According to r2SCAN, LaRhGeO (space group P4/nmm) has a ΔEf of -2.08 eV/atom. At the r2SCAN level, BaSrZnWO6 (space group F-43m) shows a ΔEf of -2.70 eV/atom. According to r²SCAN+U, zinc metavanadate (space group P-1) has a ΔEf of -2.20 eV/atom. At the r²SCAN+rVV10 level, Sc6Cu2Al (space group Immm) shows a ΔEf of -0.23 eV/atom. According to r²SCANh, Bi8SnSi7O28 (space group Cm) has a ΔEf of -2.12 eV/atom. According to HSE06, RbKCO3 (space group C2/c) has a ΔEf of -1.81 eV/atom. According to PBEsol, hafnium tin carbide MAX phase (space group P6_3/mmc) has a ΔEf of -0.84 eV/atom. At the r2SCAN level, MnAl2 (space group P4/mmm) shows a ΔEf of -0.15 eV/atom. At the r2SCAN level, Sr6YGa(BO3)6 (space group R-3) shows a ΔEf of -3.05 eV/atom. At the r²SCAN+U level, Co3Cr4(PO4)6 (space group P-1) shows a ΔEf of -2.33 eV/atom. At the r²SCAN+rVV10 level, Ag6Au5 (space group C2/m) shows a ΔEf of -0.01 eV/atom. At the r2SCAN level, Sc2AuGe (space group P2_1/m) shows a ΔEf of -0.86 eV/atom. According to r2SCAN, HfPtZn2 (space group Cmcm) has a ΔEf of -0.68 eV/atom. At the r2SCAN level, Ti2FeSi2 (space group C2/m) shows a ΔEf of -0.65 eV/atom. According to r2SCAN, Ti16Ga8Ge16Si8H (space group Pmm2) (no spin) has a ΔEf of -0.44 eV/atom. At the r2SCAN level, Zr2In2N (space group P-3m1) shows a ΔEf of -0.90 eV/atom. According to r²SCAN+U, YWO4 (space group Cmmm) has a ΔEf of -2.91 eV/atom. At the r2SCAN level, potassium tantalate (space group Pnma) shows a ΔEf of -2.65 eV/atom. Measurements on KTaO3 (perovskite, Pm-3m) find a formation enthalpy of -1408 kJ/mol (powder, calorimetry). At the r²SCAN+rVV10 level, HgAu2SnTe3S (space group Cm) shows a ΔEf of -0.09 eV/atom. According to r2SCAN, rhodium silicide (space group P2_1/c) has a ΔEf of -0.82 eV/atom. In experiments on RhSi (P213), the formation enthalpy is -122.17 kJ/mol. According to HSE06, Zn8Ge8Sb15As (space group C2) has a ΔEf of -0.07 eV/atom. According to r2SCAN, Nb2AuAl3 (space group P6_3/mmc) has a ΔEf of -0.52 eV/atom. According to r2SCAN, Cs3AuPb4 (space group Pmmn) has a ΔEf of -0.40 eV/atom. At the r2SCAN level, alpha-Ta3Ge shows a ΔEf of -0.31 eV/atom. At the r²SCANh level, rutile germanium dioxide shows a ΔEf of -1.83 eV/atom. As measured, it has a formation enthalpy of -580 kJ/mol, or -2 eV/atom (α, tetragonal). At the r2SCAN level, UNi6Ge4 (space group P-6m2) shows a ΔEf of -0.36 eV/atom. At the r2SCAN level, Ti3NbIn2N2 (space group P3m1) shows a ΔEf of -1.09 eV/atom. At the r²SCAN+rVV10 level, Sn15TaTe16 (space group R3m) shows a ΔEf of -0.21 eV/atom. At the r2SCAN level, Rh7In3 (space group P2_1/m) shows a ΔEf of -0.22 eV/atom. At the r²SCAN+rVV10 level, TaNb3Se2 (space group C2/m) shows a ΔEf of -0.62 eV/atom. According to optB86b-vdW, Hf3Te2 (space group P-3m1) has a ΔEf of -0.23 eV/atom. According to r2SCAN, SrAg3Sb2 (space group C2/m) has a ΔEf of -0.41 eV/atom.